Simulation summary

DFT (r2SCAN) predicts that the titanium vanadium carbide TiV3C3 (R3m, No. 160) has a density ρ of 5.488 g/cm3, a mean nearest-neighbour distance of 2.039 angstrom, an a-axis length of 2.970 angstrom, a cell parameter along the c axis of 28.12 angstrom and a mean radius of the first coordination shell around the vanadium site of 2.076 angstrom.
DFT (r2SCAN) predicts that LaLu5Ru4Ni2 intermetallic (I4/mmm, No. 139) has a density ρ of 11.42 g/cm3, a mean nearest-neighbour distance of 2.862 angstrom, an a-axis length of 4.743 angstrom, a cell parameter along the c axis of 19.85 angstrom and an average distance from the La site to its 14 nearest neighbors of 3.130 angstrom.
DFT (r2SCAN) predicts that Sc5RhZn4 intermetallic (P4/mmm, No. 123) has a density ρ of 5.409 g/cm3, a mean nearest-neighbour distance of 2.853 angstrom, an a-axis length of 3.292 angstrom, a cell parameter along the c axis of 16.70 angstrom and an average distance from the Zn site to its 8 nearest neighbors of 2.877 angstrom.
DFT (r2SCAN) predicts that CdPbPSb (I2_12_12_1, No. 24) has a density ρ of 6.220 g/cm3, a mean nearest-neighbour distance of 2.672 angstrom, an a-axis length of 6.227 angstrom, a cell length b of 6.351 angstrom, a cell parameter along the c axis of 12.75 angstrom and an average distance from the P site to its 4 nearest neighbors of 2.637 angstrom.
In the lab, LaInS3 (orthorhombic, Pbam) shows a density of 4.58 g/cm³ (X-ray density). r²SCAN+D3(BJ) predicts that the lanthanum indium sulfide LaInS3 (Cmc2_1, No. 36) has a density ρ of 4.123 g/cm3, a mean nearest-neighbour distance of 2.537 angstrom, an a-axis length of 4.210 angstrom, a cell length b of 19.80 angstrom, a cell parameter along the c axis of 6.764 angstrom and an average distance from the La site to its 6 nearest neighbors of 2.880 angstrom.
DFT-PBEsol predicts that SrCaSe4 (P4/mmm) has a density ρ of 4.462 g/cm3 and a mean nearest-neighbour distance of 2.764 angstrom.
DFT-PBEsol gives RhCo5 intermetallic (C2/m, No. 12) a density ρ of 9.958 g/cm3, a mean nearest-neighbour distance of 2.443 angstrom, an a-axis length of 8.280 angstrom, a cell length b of 2.522 angstrom, a cell parameter along the c axis of 6.998 angstrom and a β angle of the conventional unit cell of 114.9 °.
DFT-PBEsol predicts that Pd2AlPb3 intermetallic (Fmm2, No. 42) has a density ρ of 11.24 g/cm3, a mean nearest-neighbour distance of 2.821 angstrom, an a-axis length of 5.720 angstrom, a cell length b of 9.191 angstrom, a cell parameter along the c axis of 9.685 angstrom and an average distance from the Al site to its 15 nearest neighbors of 3.306 angstrom.
DFT-PBEsol gives LaPtAuIn2 intermetallic (P4/nmm, No. 129) a density ρ of 11.06 g/cm3, a mean nearest-neighbour distance of 2.803 angstrom, an a-axis length of 4.488 angstrom, a cell parameter along the c axis of 11.34 angstrom and an average distance from the Au site to its 4 nearest neighbors of 2.725 angstrom.
DFT (r2SCAN) gives TaTi2Si2C5 (P3m1, No. 156) a density ρ of 5.337 g/cm3, a mean nearest-neighbour distance of 1.952 angstrom, an a-axis length of 3.241 angstrom, a cell parameter along the c axis of 13.44 angstrom and an average distance from the Ta site to its 4 nearest neighbors of 2.052 angstrom.
DFT (r2SCAN) gives TiTa2Mo (F-43m) a density ρ of 12.34 g/cm3, a mean nearest-neighbour distance of 2.806 angstrom, an a-axis length of 6.481 angstrom and a minimum nearest-neighbour distance for Mo of 2.806 angstrom.
DFT-PBEsol gives MoAl8 (I4/mmm) a density ρ of 3.664 g/cm3, a mean nearest-neighbour distance of 2.726 angstrom, an a-axis length of 8.724 angstrom, a cell parameter along the c axis of 3.713 angstrom and an average distance from the Mo site to its 12 nearest neighbors of 2.759 angstrom.
DFT-PBEsol predicts that TaTiCo3Al3 intermetallic (Pmm2, No. 25) has a density ρ of 7.550 g/cm3, a mean nearest-neighbour distance of 2.503 angstrom, an a-axis length of 2.865 angstrom, a cell length b of 4.168 angstrom, a cell parameter along the c axis of 8.962 angstrom and an average distance from the Ti site to its 12 nearest neighbors of 2.727 angstrom.
DFT-PBEsol predicts that the lead mercury selenide PbHgSe2 (I-42d, No. 122) has a density ρ of 6.966 g/cm3, a mean nearest-neighbour distance of 2.739 angstrom, an a-axis length of 6.528 angstrom, a cell parameter along the c axis of 12.66 angstrom and an average distance from the Pb site to its 4 nearest neighbors of 2.935 angstrom.
DFT-PBEsol gives the thallium magnesium bismuth iodide TlMgBiI6 (P312, No. 149) a density ρ of 5.308 g/cm3, a mean nearest-neighbour distance of 2.985 angstrom, an a-axis length of 7.642 angstrom, a cell parameter along the c axis of 7.418 angstrom and an average distance from the Tl site to its 6 nearest neighbors of 3.419 angstrom.
DFT (r2SCAN) predicts that the iron rhodium silicide Fe3Rh4Si (I4/mmm, No. 139) has a density ρ of 9.649 g/cm3, a mean nearest-neighbour distance of 2.547 angstrom, an a-axis length of 4.082 angstrom, a cell parameter along the c axis of 12.54 angstrom and an average distance from the Rh site to its 12 nearest neighbors of 2.679 angstrom.
DFT (r2SCAN) predicts that NiAuAg4 (P4/mmm) has a density ρ of 9.993 g/cm3, a mean nearest-neighbour distance of 2.588 angstrom, an a-axis length of 4.152 angstrom, a cell parameter along the c axis of 6.624 angstrom and an average distance from the Ag site to its 9 nearest neighbors of 2.817 angstrom.
DFT-PBEsol gives VPt5 intermetallic (P4/mmm, No. 123) a density ρ of 19.40 g/cm3, a mean nearest-neighbour distance of 2.682 angstrom, an a-axis length of 2.721 angstrom, a cell parameter along the c axis of 11.87 angstrom and an average distance from the V site to its 12 nearest neighbors of 2.670 angstrom.
When ScNi2 (Fd-3m) is measured, a = 6.906 Å (diffraction). DFT-PBEsol gives C15 ScNi2 a density ρ of 6.824 g/cm3, a mean nearest-neighbour distance of 2.547 angstrom, an a-axis length of 6.812 angstrom and an average distance from the Sc site to its 16 nearest neighbors of 2.855 angstrom.
DFT (r2SCAN) predicts that K3SiBr7 (P4/mbm, No. 127) has a density ρ of 3.245 g/cm3, a mean nearest-neighbour distance of 2.804 angstrom, an a-axis length of 10.10 angstrom, a cell parameter along the c axis of 7.075 angstrom and a mean radius of the first coordination shell around the bromine site of 3.040 angstrom.
DFT-PBEsol gives the scandium copper oxide ScCuO3 (R-3c, No. 167) a density ρ of 5.307 g/cm3, a mean nearest-neighbour distance of 1.948 angstrom, an a-axis length of 5.271 angstrom, a cell parameter along the c axis of 12.21 angstrom and an average distance from the Sc site to its 3 nearest neighbors of 2.034 angstrom.
HSE06+D3 predicts that ZrICl (P1, No. 1) (Cm atomic arrangement) has a density ρ of 4.884 g/cm3 and a mean nearest-neighbour distance of 2.712 angstrom.
DFT-PBEsol predicts that Mg3CdPbSeTe4 (Cm) has a density ρ of 4.743 g/cm3, a mean nearest-neighbour distance of 2.738 angstrom, an a-axis length of 23.66 angstrom, a cell length b of 4.623 angstrom, a cell parameter along the c axis of 6.530 angstrom and a β angle of the conventional unit cell of 105.7 °.
DFT (r2SCAN) gives BaCa2Zn2MgCd (R3m, No. 160) a density ρ of 3.734 g/cm3, a mean nearest-neighbour distance of 3.027 angstrom, an a-axis length of 4.817 angstrom, a cell parameter along the c axis of 32.20 angstrom and an average distance from the Mg site to its 3 nearest neighbors of 2.783 angstrom.